Calculated properties

crystal, space group, theory, bulk modulus [GPa], experimental value
CoNi4Si10, "Immm, orthorhombic", MACE-MPA-0 (machine-learned potential), 176, -
ordered Hg0.4Zn0.6S0.8Se0.2, "Imm2, orthorhombic", PBEsol, 68, -
K2PdAs2, "Cmcm, orthorhombic", PET-OMat-S (machine-learned potential), 18, -
Ga3Al2AsSb4, Cm, PBEsol, 56, -
Lu3AlO6, "R-3, rhombohedral", SevenNet-l3i5 (machine-learned potential), 165, -
Cd4Te3Se, P-43m, bond-order (force field), 40, -
In3SbP2, I-4m2, PET-OMat-S (machine-learned potential), 48, -
Pd6ZnHg, P-6m2, PET-OMAD-S (machine-learned potential), 174, -
ordered ZrSn0.5Ge0.5O4, "I-42m, tetragonal", MACE-MPA-0+D3(BJ) (machine-learned potential), 216, -
indium antimonide-I, -, SevenNet-l3i5 (machine-learned potential), 38, "bulk modulus = 48.1 GPa (single crystal, 0 K, ultrasonic pulses)"
CuAu-ordered Ga2AsP, P-4m2, GFN1-xTB (tight binding), 63, -
HfWN2O2, "Pc, monoclinic", PET-OMat-S (machine-learned potential), 227, -